Calculated properties

K2NiF4-type CrO$_{4}$Sr$_{2}$ by vdW-DF (remark: not the ground state) → theoretical VBM–CBM gap 0.00 eV [lab value: CrO4Sr2 (I4/mmm): band gap 0.3 eV (film, in-plane optical conductivity)]
orthorhombic PtSi$_{2}$Ti (space group Pmn2$_{1}$), under biaxial strain of -2% in the (100) plane by DFT (PBE) → theoretical VBM–CBM gap 0.00 eV
tetragonal Ni$_{3}$PtSi$_{4}$ (space group P4mm) by DFT-LDA → theoretical VBM–CBM gap 0.00 eV
SSe$_{3}$SnTi, 2D sheet, uniaxial strain of +1% parallel to the shortest primitive vector by DFT (PBEsol) → theoretical VBM–CBM gap 0.00 eV
rhombohedral LaC$_{3}$O$_{6}$H$_{3}$ (space group R3m) by hybrid DFT (HSE06) → theoretical VBM–CBM gap 5.96 eV
hexagonal CuO$_{2}$Zn (space group P$\bar{6}$m2) by HSE03 → theoretical VBM–CBM gap 0.00 eV
Mg3Zn5O8 (space group P3m1), +2% biaxial strain in the (11-20) plane by PBE+D3(BJ) → theoretical VBM–CBM gap 1.27 eV
monoclinic ordered Ga$_{0.75}$Al$_{0.25}$Sb (space group Pc) by HSE06@PBE → theoretical VBM–CBM gap 1.02 eV
PbTi2SnO6 (space group P4/mmm) by DFT (PBEsol) → theoretical VBM–CBM gap 1.25 eV
monoclinic HfN$_{3}$Zr$_{2}$ (space group P2/m), (001) in-plane biaxial strain of +1.5%, no out-of-plane cell relaxation by DFT (PBEsol) → theoretical VBM–CBM gap 0.00 eV
1T-HfSe$_{2}$, under biaxial strain of -2% in the (0001) plane by PBE0 (remark: doubtful: the step to a band edge, which was taken from another method's bands, may not hold here) → theoretical VBM–CBM gap 1.26 eV [lab value: unstrained HfSe2 (CdI2-type layered hexagonal, P-3m1): band gap 1.22 eV (single crystal, 300 K, optical absorption)]
rhombohedral ordered AlP$_{0.5}$As$_{0.5}$ (space group R3m), under biaxial strain of +2.4% in the (0001) plane by PBE0 → theoretical VBM–CBM gap 2.75 eV
trigonal GaN$_{6}$Sc$_{5}$ (space group P$\bar{3}$m1) by DFT (r2SCAN) → theoretical VBM–CBM gap 0.65 eV
trigonal ordered Ga$_{0.25}$Al$_{0.75}$N (space group P3m1), +0.8% uniaxial strain parallel to [0001] by PBE0 → theoretical VBM–CBM gap 5.52 eV [lab value: Ga0.25Al0.75N (alloy, P63mc): band gap 5.2 eV (film, doped, 295 K, photoluminescence)]
tetragonal ordered KBr$_{0.5}$I$_{0.5}$ (space group P4/mmm) by DFT-LDA → theoretical VBM–CBM gap 3.15 eV
1T-SnSe2 (space group P-3m1), +2.25% uniaxial strain along [11-20] by r²SCAN+rVV10 → theoretical VBM–CBM gap 0.68 eV [lab value: unstrained SnSe2 (P-3m1): band gap 1.0 eV]
rhombohedral AsClMg$_{2}$ (space group R3m), under biaxial strain of +3% in the (0001) plane by LAK → theoretical VBM–CBM gap 0.48 eV
tetragonal KMgSb (space group P4/nmm), under biaxial strain of -1.5% in the (110) plane by HSE06@PBE → theoretical VBM–CBM gap 1.91 eV
rhombohedral AlAs$_{4}$Ga$_{6}$P$_{3}$ (space group R3m), -3% uniaxial strain parallel to [11$\bar{2}$0] by DFT (r2SCAN) → theoretical VBM–CBM gap 1.22 eV
orthorhombic Ag$_{2}$CuSn (space group Pmm2) by LAK → theoretical VBM–CBM gap 0.00 eV
rock-salt ClLi, -2% uniaxial strain parallel to [111] by GW (G0W0 from LDA) → theoretical VBM–CBM gap 8.93 eV [lab value: unstrained ClLi (rock-salt, Fm-3m): band gap 9.5 eV (approximate)]
LiInO2 (space group I41/amd), +2.4% biaxial strain in the (001) plane by PBE+D3(BJ) → theoretical VBM–CBM gap 1.86 eV [lab value: unstrained LiInO2 (tetragonal, I41/amd): band gap 4.0 eV (powder, UV-vis diffuse reflectance)]
MnCoB4 (space group Pmm2), +2.4% biaxial strain in the (001) plane by DFT (r2SCAN) → theoretical VBM–CBM gap 0.00 eV
monoclinic GeMgN$_{2}$ (space group P2$_{1}$/c) by RPBE → theoretical VBM–CBM gap 2.14 eV [lab value: GeMgN2 (Pna21): band gap 4.28 eV (film, optical transmittance)]
monoclinic HfO$_{8}$Si$_{3}$ (space group C2/m) by GW (G0W0 from PBE) → theoretical VBM–CBM gap 5.64 eV
Ge3Si (space group Cm), +2.25% shear strain between [001] and [010] by HSE06@PBE → theoretical VBM–CBM gap 0.64 eV
wurtzite MgTe, 1 GPa by PBE+D3(BJ) → theoretical VBM–CBM gap 2.69 eV [lab value: MgTe (β, wurtzite, P63mc) at ambient pressure: band gap 3.49 eV (direct)]
hexagonal ordered Si$_{0.5}$Sn$_{0.5}$ (space group P6$_{3}$mc) by HSE06@PBE → theoretical VBM–CBM gap 0.61 eV
orthorhombic O$_{3}$W (space group Cmcm), under biaxial strain of +0.8% in the (010) plane by mBJ → theoretical VBM–CBM gap 2.14 eV [lab value: O3W (P21/c): band gap 2.7 eV (n-type)]
triclinic MoSe$_{3}$TeW (space group P1), +1% uniaxial strain parallel to [001] by HSE06@PBE → theoretical VBM–CBM gap 1.23 eV
Hf2TiVO8 (space group Cm) by PBE0 → theoretical VBM–CBM gap 3.53 eV
tetragonal Co$_{3}$Ni$_{3}$Ru$_{2}$ (space group P$\bar{4}$m2) by DFT-LDA → theoretical VBM–CBM gap 0.00 eV